## corundum-type Mg4Nb2O9
HSE06+D3 results
formation energy: -2.89 eV/atom
expt.: formation enthalpy = -4424 kJ/mol (powder, DSC heat of reaction of MgO with Nb2O5)

## tetragonal WSi2 (I4/mmm)
r²SCAN0 results
formation energy: -0.39 eV/atom
expt.: formation enthalpy = -91.8 kJ/mol

## CsNO3 (P31)
revPBE+D3 results
formation energy: -1.02 eV/atom
expt.: formation enthalpy = -495 kJ/mol (hexagonal)

## thorium(IV) nitride (Th3N4) (R-3m)
DFT-PBE results
formation energy: -1.58 eV/atom
expt.: formation enthalpy = -1315 kJ/mol (298 K)

## EuPO4 (P21/c)
LAK results
formation energy: -2.97 eV/atom
expt.: formation enthalpy = -1870 kJ/mol (powder, 298 K, oxide melt solution calorimetry)

## HgF (I4/mmm)
SCAN results
formation energy: -1.32 eV/atom
expt.: formation enthalpy = -485 kJ/mol for Hg2F2, or -1.26 eV/atom (298 K)

## ScAg2 (I4/mmm)
r²SCAN0 results
formation energy: -0.28 eV/atom

## anglesite (lead(II) sulfate) (Pnma)
DFT (LDA) results
formation energy: -1.76 eV/atom
expt.: formation enthalpy = -920 kJ/mol (orthorhombic)